First-principles data

We ran DFT-PBEsol on HgSbSe2 in No. 156 and found that its theoretical E_gap is 0.00 eV.

We ran RPBE on cobalt(II) aluminate in No. 227 (using the CoFe2O4 cell parameters) and found that its largest single-site spin moment (m_max) is 2.542 Bohr magnetons. Experiment gives unstrained CoAl2O4 (spinel, Fd-3m) an ordered moment of 1.9 μB (for Co, collinear, along [001]).

We ran DFT-PBE on In2GaAlP4 (indium gallium aluminum phosphide) in No. 111 and found that its Debye characteristic temperature from elastic data is 360.6 K.

When Ga3B3N5As in P3m1 is calculated with PBE+D3(BJ), the lattice constant a is 2.801 Å, the unit-cell parameter c is 17.57 Å, the ρ is 5.374 g cm⁻³, the average nearest-neighbor distance ⟨d_NN⟩ is 1.747 Å, the shortest bond length from As to its first coordination sphere is 2.453 Å and the maximum distance from As to its first-shell neighbors is 2.453 Å.

We ran PBE+D3 on dibismuth tritelluride in No. 166 and found that its volume per atom is 34.5 Å³/atom. Experiment gives Bi2Te3 (R-3m) a volume of 33.95 Å³/atom (diffraction).

We ran DFT-PBE on Pb2ScTaS6 (lead scandium tantalum sulfide) in No. 12 (remark: doubtful) and found that its hole effective mass m_h* harmonically averaged over directions is 0.491 m₀.

We ran PET-OMat-S (machine-learned potential) on AlBNAs in R3m (remark: without LO-TO splitting) and found that its maximum zone-center phonon frequency (no LO-TO splitting) is 827 1/cm.

We ran HSEsol on AuBiF4 in Cmmm and found that its theoretical E_gap is 1.94 eV.

When ordered AuI0.5Br0.5 in No. 109 is calculated with PBE+D3(BJ) (remark: without LO-TO splitting), the maximum zone-center phonon frequency (no LO-TO splitting) is 221 1/cm.

We ran PBE+D4 on MgZn2O3 in P-3m1 (at 6 GPa) and found that its lowest ω_opt(Γ) (< 0 if imaginary) is 124.0 1/cm and its average high-frequency dielectric constant is 4.415.

We ran PBE+D3(BJ) on Ta3SeI7 in No. 186 (P = 4 GPa) and found that its ΔV/V_0 is -9.030 %.

When a sheet of Bi4SSe3Te2 is calculated with DFT-PBE, the theoretical E_gap is 0.79 eV.

We ran DFT-r2SCAN on YInAlGaO6 in R3 (-0.5% biaxial strain in the (0001) plane) and found that its strain energy is 0.777 meV per atom and its mean in-plane normal stress in the tension-positive convention is -2.314 GPa.

We ran rev-vdW-DF2 on a freestanding sheet of elemental chlorine and found that its electron work function is 7.02 eV.

When rock-salt calcium monosulfide (uniaxial [001] strain of -1%) is calculated with PET-OMAD-S (machine-learned potential), the volume per atom is 22.2 Å³/atom. Experiment gives unstrained CaS (Fm-3m) a volume of 23.03 Å³/atom (diffraction).

When zinc-blende indium monophosphide (uniaxial [001] strain of +2.4%) is calculated with PBE+D3(BJ) (remark: without LO-TO splitting), the maximum zone-center phonon frequency (no LO-TO splitting) is 295 1/cm. When InP (F-43m) is measured, the highest zone-centre phonon is 304 cm⁻¹ (at room temperature, by Raman scattering, on a single crystal).